First-principles data

CaF2-type NiSi2
functional: PET-OMat-S (machine-learned potential)
volume: 13 Å³/atom
experimental value: volume = 13.17 Å³/atom (diffraction)

FePtPdNi intermetallic [R3m], +2% (10-10) biaxial strain
functional: PET-OMat-S (machine-learned potential)
volume: 14 Å³/atom